| crystal | space group | system | theory | remark | result | experiment |
|---|---|---|---|---|---|---|
| NbRuIrMo | #47 | at the lattice parameters of NbRuIrCo | hybrid DFT (HSE06) | - | theoretical E_gap 0.00 eV | - |
| TaNb₂Mo₃ | #38 | - | PET-MAD-S 1.6 (machine-learned potential) | - | bulk modulus 155 GPa | - |
| Pb₃Zr₂SnO₉ | #156 | at the lattice parameters of Pb₃Zr₂TiO₉ | hybrid DFT (HSE06) | - | average nearest-neighbor distance ⟨d_NN⟩ 2.097 Å; mean Sn-site bond distance (CN = 6) 2.042 Å | - |
| Ag₂SnCdCl₆ | #146 | - | MACE-MPA-0 (machine-learned potential) | - | C44 4.65 GPa; ν_VRH 0.427; polycrystalline P-wave velocity 3.317 km/s; polycrystalline transverse sound velocity 1.181 km/s; elastic Debye temperature θ_D 133.7 K | - |
| HfTaMoRu | #99 | - | TPSS | - | electronic density of states near the Fermi level (within about 0.2 eV) 0.745 states/eV per atom; Fermi-surface average of v_F 3.977 10⁵ m/s | - |
| MgZn₄SeTe₄ | #44 | -2.4% uniaxial strain parallel to [001] | DFT (r2SCAN) | - | strain-induced change in total energy 1.996 meV/atom; uniaxial stress (tension positive) -0.913 GPa | - |
| hexagonal LiO | - | under uniaxial strain of -1.5% in the [112̄0] direction, other dimensions fixed | mBJ | - | theoretical E_gap 4.79 eV | unstrained LiO (P63/mmc): optical gap = 3.0 eV (powder, 295 K, UV/Vis diffuse reflectance) |
| Cs₂Na₂OIBr | #107 | - | DFT (LDA) | - | average volume per atom 30.1 Å³/atom | - |
| NaAlSe2 | I-42d | - | PET-OMAD-S (machine-learned potential) | - | G_Hill 11.09 GPa; modulus of elasticity (Hill average) 29.51 GPa; C11 65.18 GPa; C12 25.26 GPa; C13 25.47 GPa; C33 24.09 GPa | - |
| Ti₄PtZn | #65 | - | DFT (PBEsol) | - | elastic Debye temperature θ_D 349.6 K | - |
| CsVN₂ | #227 | - | DFT (r2SCAN) | - | E_form -0.96 eV atom⁻¹ | - |
| MoGeO₂ | #12 | -3% biaxial (010) strain at constant perpendicular cell length | PBEsol+DMFT | - | maximum PM-phase persistent d-shell moment 0.102 μ_B; largest instantaneous d-shell magnetic moment 1.618 μ_B; QP mass enhancement 1.111 | - |
| HfTaSi₂ | #123 | at the lattice parameters of HfTaAl₂ | DFT (r2SCAN) | - | ρ_0 × λ (∥ c) 8.342 10⁻¹⁶ Ω m² | - |
| Mo₃Co₂Ni | #187 | at the lattice parameters of Mo₃Ru₂Ni | DFT (r2SCAN) | without LO-TO splitting | highest-frequency Γ mode without LO–TO splitting 199 cm-1 | - |
| CuGa₃Sb₂Se₂ | #115 | - | hybrid DFT (HSE06) | - | theoretical E_gap 0.34 eV | - |
| BeHgS₂ | #8 | - | DFT (r2SCAN) | - | min. Hg–1NN distance 2.506 Å; largest Hg–ligand distance in the first coordination shell 2.574 Å | - |
| HfZr₂N | #5 | - | r²SCAN+SOC | - | electronic density of states near the Fermi level (within about 0.4 eV) 0.570 states/eV per atom; Hf₃N–Zr₃N mixing energy (P6322 endmembers as reference) 1.895 meV/atom | - |
| LaTeF | #129 | - | DFT (LDA) | - | E_form -2.85 eV atom⁻¹ | - |
| Ti₂CuSn | #123 | - | hybrid DFT (HSE06) | - | bulk modulus 124 GPa | - |
| AlBNP | #26 | - | vdW-DF2 | - | average volume per atom 12.4 Å³/atom | - |
| LiCuHfBr₆ | #146 | - | mBEEF | - | theoretical E_gap 2.07 eV | - |
| Y2AsO2 | I4/mmm | - | hybrid DFT (HSE06) | - | C33 143.2 GPa; C44 11.35 GPa; ν_VRH 0.348; polycrystalline P-wave velocity 4.778 km/s; polycrystalline transverse sound velocity 2.309 km/s; elastic Debye temperature θ_D 293.8 K | - |
| Ba₂PdGe | #160 | - | DFT (PBEsol) | - | E_form -0.63 eV atom⁻¹ | - |
| TaWSi₂C₄ | #156 | - | MS-PBEl | - | E_form 0.19 eV atom⁻¹ | - |
| FrCdCl₃ | #221 | - | SG4 | - | E_form -1.41 eV atom⁻¹ | - |
| Zr₂AgCu | #99 | - | r²SCAN+SOC | - | E_form -0.11 eV atom⁻¹ | - |
| Ca₂Al₃ | #43 | - | DFT (r2SCAN) | - | resistivity ρ at 300 K 58.9 μΩ·cm | - |
| K₂HfRuO₆ | #225 | - | DFT (r2SCAN) | - | E_form -2.20 eV atom⁻¹ | - |
| MgZnSeS | #1 | at the lattice parameters of MgCdSeS | hybrid DFT (HSE06) | - | lowest Γ-point phonon frequency excluding acoustic modes (imaginary reported as negative) 62.17 cm-1 | - |
| hexagonal CdS | - | -1.5% uniaxial strain parallel to [11̄00] | DFT (r2SCAN) | - | theoretical direct gap E_g,dir 1.577 eV | unstrained CdS (P63mc): band gap = 2.42 eV |
| GaAl₂As₃ | #156 | +0.8% isotropic strain within the (112̄0) plane | DFT (LDA) | - | theoretical direct gap E_g,dir 0.983 eV | - |
| Heusler TaNi₂Al | - | - | MACE-MPA-0 (machine-learned potential) | - | E_form -0.44 eV atom⁻¹ | - |